First-principles data

W3Mo intermetallic (Cmmm), (010) surface plane, film thickness 4.4 Å
functional: PBE
density of states within about 0.2 eV of the Fermi level: 0.976 states/eV per atom

CaCdF4 (calcium cadmium fluoride) (R-3m), (11-20) surface plane, film thickness 5.7 Å
functional: HSE06@PBE
theoretical band gap: 5.95 eV

MnP2GeSe6 (C2), sheet, 1 layer
functional: rev-vdW-DF2
formation energy: -0.11 eV/atom

hexagonal diamond Si (P63/mmc)
functional: GFN1-xTB (tight binding)
volume: 22.0 Å³/atom
expt.: Si (Fd-3m): volume 20.02 Å³/atom (diffraction)

(11-20)-oriented Al3PAs2 surface (P3m1), film thickness 4.0 Å
functional: PBE
ionization energy: 5.77 eV

FeNiSi (iron nickel silicide) (Cmcm)
functional: PBEsol
remark: not the ground state
density of states within about 0.4 eV of the Fermi level: 0.826 states/eV per atom
spin polarisation near the Fermi level: -41.12 %
largest spin moment on one atom: 1.574 μB
energy of mixing from Fe2Si and Ni2Si in the I4/mmm structure: 78.54 meV/atom

(010)-oriented InGaPAs surface (Cm), film thickness 10.2 Å
functional: HSE06@PBE
electron affinity: 3.95 eV

Ga2CS (R3m), (11-20) surface, 8.8 Å film
functional: PET-OMAD-S (machine-learned potential)
surface energy: 1.04 J/m2

Fe4Ni3PdB8 (iron nickel palladium boride) (Cm)
functional: PBE
mean distance from Ni to its 7 nearest neighbours: 2.211 Å
mean distance from Pd to its 7 nearest neighbours: 2.261 Å

ScInGaAlO6 (R3)
functional: PBEsol
volume: 10.6 Å³/atom

CsCl-type MgAu, Pd replacing Au (Pd_{Au}), 1 in every 16 substituted
functional: PBEsol
density of states within about 0.4 eV of the Fermi level: 0.274 states/eV per atom

AuCuSn8 intermetallic (C222), (010) surface plane, film thickness 5.9 Å
functional: PBE
remark: doubtful
density of states within about 0.2 eV of the Fermi level: 0.419 states/eV per atom